DFT results

OsSi4P4 in P1, +3% strain applied along the [010] axis | HSE06 | calculated bandgap energy: 2.19 eV
ScAgS2 in R-3m | HISS+SOC | calculated bandgap energy: 2.89 eV
LaFe2C2 in I4/mmm, +4.5% biaxial strain in the (001) plane | MS1 | calculated bandgap energy: 0.00 eV
LaAu2InO4 in P-3m1 | rev-vdW-DF2 | calculated bandgap energy: 0.24 eV
Hf3TaS6Se2 in C2/m | rVV10 | calculated bandgap energy: 0.00 eV
TiGa2Al3 in P-4m2 | r2SCAN+SOC | calculated bandgap energy: 0.00 eV
PdAgZn in I4mm | AM05 | calculated bandgap energy: 0.00 eV
ICl in Cmcm | r2SCAN+D3(BJ) | calculated bandgap energy: 1.74 eV
CsLiPdO2 in C2/m | mBEEF | calculated bandgap energy: 1.58 eV
weberite-type La3TaO7, +1% strain along the [100] axis, no transverse cell relaxation | GW (G0W0@r2SCAN) | calculated bandgap energy: 5.40 eV [measured: unstrained La3TaO7 (orthorhombic weberite, Cmcm): band gap = 4.6 eV]
CuYSn in P63mc | HSE06 | calculated bandgap energy: 0.00 eV
Ba2N2H in C2/c, biaxial ε_∥ = -1%, (001) plane | r2SCAN+SOC | calculated bandgap energy: 0.00 eV
Ir4As4Te3Se in R3 | HSE06 | calculated bandgap energy: 1.52 eV
Sc6Bi2SbS3 in C2/m | AM05 | calculated bandgap energy: 0.00 eV
LuSeF in P4/nmm | r2SCAN+D3(BJ) | calculated bandgap energy: 1.51 eV
Pt2Au3 in R-3m, ε_biax = +2% in the (0001) plane, all other strains zero | OFR2 | calculated bandgap energy: 0.00 eV
CaCuTeF in P4/nmm | HSE06 | calculated bandgap energy: 2.67 eV
WRh2Al in I4/mmm | LDA | calculated bandgap energy: 0.00 eV
SrSi2 in P63mc, fixed BaSi2 cell | optB88-vdW | calculated bandgap energy: 0.00 eV [measured: unstrained SrSi2 (P4332): band gap = 0.04 eV (polycrystal, electrical transport)]
Au3Sn6BiSb2 in C2/m, -0.75% strain applied along the [001] axis | HSE06 | calculated bandgap energy: 0.00 eV
zinc-blende MgSe, biaxial ε_∥ = +3%, (110) plane | HSE06 | calculated bandgap energy: 3.25 eV [measured: unstrained MgSe (zinc blende, F-43m): band gap = 4.05 eV (300 K)]
BaPbSO6 in P312 | HISS+SOC | calculated bandgap energy: 4.18 eV
TaAs in I41md | r²SCAN | calculated bandgap energy: 0.00 eV
orthorhombic Bi2SiO5 in Cmc21 | DD-RSH-CAM+SOC | calculated bandgap energy: 4.67 eV